Computed values

r2SCAN+D3(BJ)-ATM predicts that Ba₂ZnO₂Br₂ (space group No. 12) (in the Sr₂ZnO₂Br₂ lattice) has a calculated smallest direct gap of 4.666 eV.

SOGGA11-X predicts that Al₂PSb (space group No. 160) (at 3 GPa) has a calculated smallest direct gap of 2.853 eV.

HSE06+D3(BJ) predicts that LaIBr₂ (space group No. 36) has a calculated smallest direct gap of 3.569 eV.

DSH gives NaRhSSe (space group No. 160) a calculated smallest direct gap of 2.190 eV.

HISS gives α-SnS (space group Pnma) (+2% uniaxial strain along [001], other dimensions held) a calculated smallest direct gap of 2.048 eV. Experimentally, unstrained SnS (orthorhombic, Pnma) has a smallest direct gap of 1.3 eV (bulk).

HSE06 hybrid DFT gives Cd₂Pb₂SeTe₃ (space group No. 160) a calculated smallest direct gap of 1.719 eV and a hole mass (harmonic mean over directions) of 0.714 m_e.

RS-DDH gives InAl3As4 (space group P3m1) a calculated smallest direct gap of 1.687 eV.

HSE03 predicts that YSAt (space group No. 11) has a calculated smallest direct gap of 3.714 eV.

r2SCAN+rVV10 predicts that orthorhombic germanium selenide has a calculated smallest direct gap of 1.017 eV. When it is measured, the smallest direct gap is 1.15 eV (single crystal, room-temperature absorption).

GGA-PBEsol gives Na2MgSnSe4 (space group I-4) (at 0.5 GPa) a calculated smallest direct gap of 1.611 eV.

HSE06 hybrid DFT gives Ga₂Al₅As₂Sb₅ (space group No. 160) (uniaxial strain ε = -1.2% along [0001]) a calculated smallest direct gap of 0.990 eV, an energy relative to the unstrained cell of 1.364 meV/atom and a uniaxial stress, positive in tension of -1.330 GPa.

ωB97X predicts that ZrPd2O6 (space group P-31m) (+0.5% uniaxial strain along [1-100]) has a calculated smallest direct gap of 7.758 eV.

r2SCAN0 gives YZnPO (space group No. 129) a calculated smallest direct gap of 3.013 eV.

rev-vdW-DF2 gives KNaBa2Br6 (space group R3) (+1.5% biaxial strain in the (0001) plane) a calculated smallest direct gap of 4.156 eV.

r2SCAN50 predicts that Sr₂SnI₆ (space group No. 12) (+3% biaxial strain parallel to (001), zero out-of-plane strain) has a calculated smallest direct gap of 5.330 eV.

HSE06 hybrid DFT gives CaMg₃Ta₂N₆ (space group No. 1) a calculated smallest direct gap of 4.264 eV.